Computed values

We ran HSE on Ba3Lu2O11Zn5 (space group F-43m) and found that its calculated least direct gap is 3.94 eV, its calculated band gap with spin-orbit coupling is 3.92 eV and its calculated least direct gap with spin-orbit coupling is 3.92 eV.
When CaLaMgO6Ta (space group Pc) is calculated with r²SCAN, the calculated least direct gap is 4.73 eV and the calculated band gap with spin-orbit coupling is 4.67 eV.
We ran HSE on RhTeBr (space group P3m1) and found that its calculated least direct gap is 2.04 eV, its calculated band gap with spin-orbit coupling is 1.30 eV and its calculated least direct gap with spin-orbit coupling is 1.96 eV.
We ran HSE on Ac2AgF8Rb (space group Pmmm) and found that its calculated least direct gap is 5.41 eV, its calculated band gap with spin-orbit coupling is 5.25 eV and its calculated least direct gap with spin-orbit coupling is 5.25 eV.
When C5H9CdClN2S3 (space group P-1) is calculated with HSE, the calculated least direct gap is 4.91 eV and the calculated band gap with spin-orbit coupling is 4.90 eV.
We ran HSE on C14H18Ag2Br4N2 (space group P21/c) and found that its calculated least direct gap is 3.10 eV and its calculated band gap with spin-orbit coupling is 2.98 eV.
When C16H39NaO6Si3 (space group R3) is calculated with HSE, the calculated least direct gap is 4.84 eV and the calculated band gap with spin-orbit coupling is 4.80 eV.
When barium yttrium tantalate (space group Fm-3m) is calculated with GW (G0W0 from r2SCAN), the calculated least direct gap is 5.53 eV, the quasiparticle weight at valence top is 0.76, the quasiparticle weight at conduction bottom is 0.83, the calculated band gap with spin-orbit coupling is 5.45 eV and the calculated least direct gap with spin-orbit coupling is 5.45 eV. Measurements on it find a band gap of 4.6 eV (powder, diffuse reflectance).
We ran HSE on N2NaTa (space group R-3m) and found that its calculated least direct gap is 2.92 eV, its calculated band gap with spin-orbit coupling is 2.18 eV and its calculated least direct gap with spin-orbit coupling is 2.81 eV.
When C6H18Cl3InO3S3 (space group P-1) is calculated with HSE, the calculated least direct gap is 5.58 eV and the calculated band gap with spin-orbit coupling is 5.55 eV.
When Nd3O7Ta (space group C222_1) is calculated with HSE (remark: 4f levels left out), the calculated least direct gap is 5.38 eV, the calculated band gap with spin-orbit coupling is 5.03 eV and the calculated least direct gap with spin-orbit coupling is 5.26 eV.
We ran HSE on BiNa5Se4 (space group Immm) and found that its calculated least direct gap is 2.11 eV, its calculated band gap with spin-orbit coupling is 1.51 eV and its calculated least direct gap with spin-orbit coupling is 1.71 eV.